TiWO5 (Pmn21) was studied in PBE, where its volume per atom equals 13.5 A^3/atom.

Within PBE, β-tin nitride is found to have a volume per atom of 17.4 A^3/atom.

Within PET-OMat-S+D3(BJ) (machine-learned potential), cubic strontium stannate (Pm-3m) (uniaxial strain ε = +1% along [111]) is found to have a volume per atom of 13.7 A^3/atom. Measurements on unstrained SrSnO3 (Pnma) find a volume of 13.13 Å³/atom (diffraction).

calcite-type magnesium carbonate (biaxial ε∥ = +2%, (0001) plane) was studied in optB88-vdW, where its volume per atom equals 9.7 A^3/atom. In experiments on unstrained MgCO3 (R-3c), the volume is 9.32 Å³/atom (diffraction).

Within rigid-ion Morse (force field), orthorhombic GeSi2O6 (C222) is found to have a volume per atom of 14.9 A^3/atom.

Within PBEsol, HfTa3C4 (Pm-3m) is found to have a volume per atom of 11.2 A^3/atom.

tetragonal Sc4AlN5 (I4/mmm) (at 10 GPa) was studied in CHGNet 0.3.0 (machine-learned potential), where its volume per atom equals 10.5 A^3/atom.

Within SevenNet-0 (machine-learned potential), B2 AlRu (Pm-3m) is found to have a volume per atom of 13.6 A^3/atom. Experimentally, AlRu (Pm-3m) has a volume of 13.39 Å³/atom (diffraction).